1. Mo2Mn4Fe11C5 in C2/m: GGA-PBE largest local spin magnetic moment μ$_{spin}$ 2.190 μB
2. PbRu2ZrO6 in P4/mmm: HSE06 largest local spin magnetic moment μ$_{spin}$ 0.642 μB
3. NaMnO$_2$ in C2/m, no. 12, on the lattice of NaNiO2: r²SCAN largest local spin magnetic moment μ$_{spin}$ 3.677 μB; vs observed: unstrained NaMnO2 (C2/m): ordered moment 2.92 μB (for Mn, neutron powder diffraction)
4. CeAg2Ga2 in I4/mmm, #139: revPBE largest local spin magnetic moment μ$_{spin}$ 0.625 μB